Tb3Pd3Ga8 (Cmcm), (010) surface, another cut by r2SCAN → surface energy 1.25 J/m2
La₄Si₄O₁₃ (P-1, triclinic), (100) slab by r2SCAN → surface energy 0.84 J/m2
AlGeTe (P-3m1, trigonal) by r2SCAN+D4 → shear modulus 19 GPa, Young's modulus 47 GPa
Gd2GaTaO7 (Imma) by r2SCAN → net magnetic moment 0.00 μB/atom
CuZnGaSe₃ (Cm, monoclinic), (112) slab by r2SCAN → surface energy 0.43 J/m2
CsAgUSe₃ (Cmcm, orthorhombic) by r2SCAN+rVV10 → volume 30.1 Å³/atom; vs measured: volume 29.85 Å³/atom (153 K, diffraction)
MgAs2O6 (P-31m) by a hybrid's calculation of manganese's light (HSE06 ΔSCF on r2SCAN+U's structure, scaled to measurement) → energy of Mn²⁺'s emission 2.06 eV
Cs₂Sc₉Te₁₂ (P-31m, trigonal) by r2SCAN+rVV10 → density 5.04 g/cm³, energy above competing phases 13 meV/atom, cohesive energy 4.46 eV/atom, states at Fermi level 0.24 per eV per atom